Simulation summary

monoclinic Lu₂CoGe₆ in C2/m
functional: r2SCAN meta-GGA
volume: 18.2 Å³ per atom

orthorhombic Ba₃Pd₄Tl₄ in Immm
functional: r2SCAN meta-GGA
density: 9.37 g/cm³
energy above competing phases: 4 meV/atom
cohesive energy: 3.35 eV/atom
states at Fermi level: 0.46 per eV per atom

hexagonal Ti₁₀In₃Sb₃ in P6̄2m
functional: the Boltzmann equation for a metal (r2SCAN, scaled by Ziman's formula, with PBEsol's spin-orbit correction)
phonon-limited resistivity at 77 K by Ziman's formula in r2SCAN, with any correction for spin-orbit coupling: 19.06 μΩ cm

rhombohedral BiFeO3 in R3c
functional: HSE06, on the structure from r2SCAN+U, of the electrons alone, at long wavelengths
refractive index: 2.518
birefringence: 0.126
observed: size of the birefringence = 0.34 (at 550 nm, optically negative, 297 K, retardation measured on an oblique cut); BiFeO3 (R3c): refractive index = 3.22 (at 600 nm, 298 K, polycrystalline film, spectroscopic ellipsometry)